Simulation summary

* ordered Mg₀.₅Cd₀.₅Te (R3m, no. 160), -3% uniaxial strain along [0001]: HSE calculated lowest direct bandgap 2.081 eV, strain energy 4.837 meV/atom, σ_uniaxial (tensile > 0) -1.449 GPa
* CuAlTe₂ (I4̄2d, no. 122), +1.5% biaxial strain in the (100) plane: DFT-LDA calculated lowest direct bandgap 0.932 eV; vs lab value: unstrained CuAlTe2 (I-42d): band gap = 2.06 eV
* Rb2MgSiS4 (I-42m): TASK calculated lowest direct bandgap 5.480 eV
* CsKNa₂Te₂ (P4mm, no. 99): DD-RSH-CAM calculated lowest direct bandgap 3.547 eV
* Li₂SnO₃ (Cmmm, no. 65), +2.4% uniaxial strain along [100], other dimensions held: DSH calculated lowest direct bandgap 5.848 eV
* HfGeSi₂O₈ (Immm, no. 71): HSE calculated lowest direct bandgap 4.481 eV
* Zn₄SiGeO₈ (F4̄3m, no. 216): DFT-LDA calculated lowest direct bandgap 1.984 eV
* Sc₂InAlN₄ (P2/m, no. 10), +2.4% uniaxial strain along [100]: DD-RSH-CAM calculated lowest direct bandgap 3.003 eV
* Mg₂CuAlSe₄ (I4̄2m, no. 121), +3% biaxial strain in the (100) plane, other dimensions held: DD-r2SCANH calculated lowest direct bandgap 3.017 eV
* Sb2Se2Te (R3m): r2SCAN+D3(BJ) calculated lowest direct bandgap 0.530 eV
* Fr2KSbH2F4 (I4/mmm): DD-r2SCANH+SOC calculated lowest direct bandgap 4.255 eV
* InSbSSe₂ (P3m1, no. 156), +1.5% shear strain between [11-20] and [1-100]: r2SCAN+D3(BJ) calculated lowest direct bandgap 0.702 eV